With PBEsol, we obtain for ordered ZnTe₀.₇₅Se₀.₂₅ (Amm2, no. 38) an orientationally averaged effective hole mass (harmonic average) of 0.265 m₀.
Calculations on GaCo₂Ge (Fm3̄m, no. 225) (+4.5% biaxial strain in the (001) plane, other dimensions held) with TM yield a total magnetic moment per atom of 0.3 Bohr magnetons per atom.
With HSE06, we obtain for SrIn₂O₄ (strontium indate) (P2₁/m, no. 11) a calculated band gap of 3.7 eV. Experiment gives SrIn2O4 (tunnel structure, Pnma) a band gap of 3.6 eV.
Calculations on black phosphorus (Cmce, no. 64) with LDA (remark: without LO-TO splitting) yield a highest phonon wavenumber at q = 0 (without LO–TO splitting) of 464 cm⁻¹. In the lab, P (Cmce) shows a highest zone-centre phonon of 467 cm⁻¹ (orthorhombic A17 black phosphorus, Raman).
Calculations on ScTi2PdN (I4/mcm) with PBEsol (remark: without LO-TO splitting) yield a highest phonon wavenumber at q = 0 (without LO–TO splitting) of 565 cm⁻¹.
Calculations on CoIrMoW (Pmmm, no. 47) (+1.2% biaxial strain in the (001) plane) with PET-OMat-S (machine-learned potential) yield a wavenumber of the lowest-lying optical phonon at the Brillouin zone centre (negative if imaginary) of 117.1 cm⁻¹.
Calculations on Hf2TaAlC4 (Pmmm) with PBEsol yield a density of 11.19 g/cm3, an average nearest-neighbor distance of 2.229 Å, a lattice constant a of 3.192 Å, a lattice constant b of 4.458 Å, a unit-cell edge length c of 6.395 Å and a Ta-site bond length averaged over the 6 nearest neighbours of 2.231 Å.
With HSE06, we obtain for ZnIrNb (P6̄2m, no. 189) a calculated band gap of 0.0 eV.
With r²SCAN, we obtain for Zn₄Mg₃O₇ (R3m, no. 160) (+3% biaxial strain in the (0001) plane) a wavenumber of the lowest-lying optical phonon at the Brillouin zone centre (negative if imaginary) of 51.30 cm⁻¹, an average high-frequency dielectric constant of 3.690 and a directionally averaged long-wavelength refractive index of 1.921.
With PBEsol, we obtain for Hf₆N₂O (P3̄1m, no. 162) a D(E) averaged from about 0.2 eV below to about 0.2 eV above EF of 0.655 states/eV per atom, a Voigt–Reuss–Hill shear modulus of 113.7 GPa, a Hill-averaged Young's modulus of 284.6 GPa, a C11 of 365.6 GPa, a C12 of 88.79 GPa and a C13 of 111.0 GPa.
Calculations on MnMo₂Ta (Immm, no. 71) with TM yield an atomic volume of 15 Å³ per atom.
With SevenNet-l3i5 (machine-learned potential), we obtain for ordered PdIn₀.₅Ga₀.₅ (P4/mmm, no. 123) a bulk modulus of 121 GPa.
Calculations on ordered Sr₀.₅Ca₀.₅Se₂ (C2, no. 5) with PBEsol yield an excess enthalpy over a mechanical mixture of C2/c SrSe₂ and C2/c CaSe₂ of 1.499 meV/atom.
With PET-OMat-S (machine-learned potential), we obtain for GaSrB₂O₆ (R3̄, no. 148) (+1% biaxial strain in the (0001) plane, other dimensions held) (remark: without LO-TO splitting) a highest phonon wavenumber at q = 0 (without LO–TO splitting) of 1157 cm⁻¹.
Calculations on ordered InSe₂.₅S₀.₅ (P1, no. 1) with rVV10 yield a bulk modulus of 24 GPa.
Calculations on AlGa₂BN₄ (P4̄2m, no. 111) (+2.25% shear strain between [100] and [001]) with WC yield a calculated band gap of 2.9 eV.
With SevenNet-0 (machine-learned potential), we obtain for ZnFe₆Ge (P4/mmm, no. 123) (remark: without LO-TO splitting) a highest phonon wavenumber at q = 0 (without LO–TO splitting) of 227 cm⁻¹.
Calculations on PdIn2 (R-3m) with r²SCAN yield a formation energy of -0.3 eV per atom.
Calculations on AlPd₅ (C2/m, no. 12) with HSE06 yield a formation energy of -0.6 eV per atom.
Calculations on AuLiP₂ (C2/m, no. 12) with r2SCAN+rVV10 yield an average electron effective mass of 0.21 m₀.
With PET-OMAD-S (machine-learned potential), we obtain for ordered HgSe₀.₆Te₀.₄ (R3m, no. 160) a C44 of 10.17 GPa, a polycrystalline Poisson's ratio ν (Hill average) of 0.377, a longitudinal wave speed cL in a polycrystal of 2.777 km/s, an isotropic aggregate VS of 1.232 km/s and a Debye temperature (elastic) of 131.6 K.
Calculations on SiS (silicon monosulfide) (Cmc2₁, no. 36) (+3% biaxial strain in the (010) plane, other dimensions held) with LDA (remark: doubtful: the cell's symmetry or starting geometry may have kept it from a lower structure) yield a D(E) averaged from about 0.2 eV below to about 0.2 eV above EF of 0.058 states/eV per atom, a strain energy per atom of 16.57 meV/atom and an average in-plane stress (tensile positive) of 3.820 GPa.
Calculations on beta-Ga2Se3 (Cc) with DD-r2SCANH yield a calculated direct band gap of 2.434 eV. Measurements on it find a band gap of 1.98 eV (β, 300 K, electrical).
With HSE06, we obtain for Ni₂ZrMg (P4/mmm, no. 123) a wavenumber of the lowest-lying optical phonon at the Brillouin zone centre (negative if imaginary) of 132.4 cm⁻¹.
Calculations on Cu2HfSTe2 (C2/m) with PBEsol yield a Voigt–Reuss–Hill shear modulus of 24.74 GPa, a Hill-averaged Young's modulus of 64.23 GPa, a polycrystalline Poisson's ratio ν (Hill average) of 0.298, a longitudinal wave speed cL in a polycrystal of 3.414 km/s and an isotropic aggregate VS of 1.831 km/s.
Calculations on TaRh2Cu (Pmmm) with r²SCAN yield a density of 13.09 g/cm3, an average nearest-neighbor distance of 2.648 Å, a lattice constant a of 3.154 Å, a lattice constant b of 3.206 Å, a unit-cell edge length c of 5.650 Å and a Rh-site bond length averaged over the 12 nearest neighbours of 2.767 Å.
Calculations on InAg₅ (P2/m, no. 10) with PET-OMAD-S (machine-learned potential) yield an ω_max(Γ) of the simulation cell of 171.4 cm⁻¹.
With HSE06, we obtain for Al₃NiCo₂ (C2/m, no. 12) (-4.5% biaxial strain in the (001) plane) an atomic volume of 11 Å³ per atom.
With HSE12+SOC, we obtain for ordered Ga₀.₄Al₀.₆N (R3m, no. 160) a calculated band gap of 4.6 eV. As measured, Ga0.4Al0.6N (alloy, P63mc) has a band gap of 5.0 eV (film, 10 K, band-edge photoluminescence peak).
With HISS, we obtain for AuPt₆As (Fm3̄m, no. 225) a D(E) averaged from about 0.2 eV below to about 0.2 eV above EF of 0.615 states/eV per atom.
Calculations on ordered Cs₁.₅Na₀.₅Mo₀.₅W₀.₅O₄ (P3m1, no. 156) with PET-OMAD-S (machine-learned potential) yield a bulk modulus of 25 GPa.
Calculations on ilmenite-type zinc metagermanate (R3̄, no. 148) (+3% biaxial strain in the (11-20) plane, other dimensions held) with RS-DDH yield a calculated band gap of 4.5 eV.